Sn2SSe3 (P3m1); PBE+D3(BJ); ΔHf: -0.40 eV per atom
FeNi2 (Cmmm), +1.5% biaxial strain in the (100) plane; PBE; cell volume per atom: 11.3 Å^3/atom
ZnLa2O4 (I4/mmm); PBE (remark: doubtful: it includes the strain energy of another functional's geometry); ΔHf: -2.65 eV per atom
GeSi5C2 (R3m), +2% biaxial strain in the (0001) plane, other dimensions held; PBEsol (remark: doubtful); E_strain: 5.521 meV atom⁻¹
InAuCuSn (P3m1); r2SCAN (remark: doubtful: it includes the strain energy of another functional's geometry); ΔHf: -0.14 eV per atom
Na3ScCl6 (P21/c), -1.6% biaxial strain in the (001) plane; PBE; cell volume per atom: 24.2 Å^3/atom
α-CsCl (Pm-3m), (111)-plane biaxial strain: -0.5%; PBEsol; static k value: 8.3 [measured: unstrained CsCl (Pm-3m): static permittivity 6.95]
YAlSe3 (P6_3/mmc); PET-OMat-S+D3(BJ) (machine-learned potential); ΔHf: -1.24 eV per atom
B1 TaC; vdW-DF-cx; density of states within about 0.2 eV of the Fermi energy: 0.317 states/eV per atom; average electron speed at the Fermi level: 9.529 10⁵ m/s
PbSrZr2O6 (R3m); PBEsol; calculated Eg: 3.57 eV
GeBiSbTe4 (R-3m); r²SCAN+rVV10; cell volume per atom: 31.8 Å^3/atom
cohenite (Fe3C), under uniaxial strain of +2% in the [001] direction; PBE; distance from carbon to the furthest atom in its first coordination sphere: 2.014 Å; mean transverse normal strain: -0.593 %
CuCrS2 (R3m), (0001)-plane biaxial strain: +3%; PBEsol; wavenumber of the lowest-lying optical phonon at the Brillouin zone centre (negative if imaginary): 74.25 cm^-1
NbW6 (Fmmm), under uniaxial strain of +1% in the [001] direction; GFN1-xTB (tight binding); cell volume per atom: 17.0 Å^3/atom
orthorhombic perovskite BaTiO3, (001)-plane biaxial strain: -0.5%; PET-OMAD-S (machine-learned potential); cell volume per atom: 12.7 Å^3/atom [measured: unstrained BaTiO3 (Amm2): volume 12.87 Å³/atom (diffraction)]
SnMoTe4 (P2/m); LDA; ΔHf: -0.05 eV per atom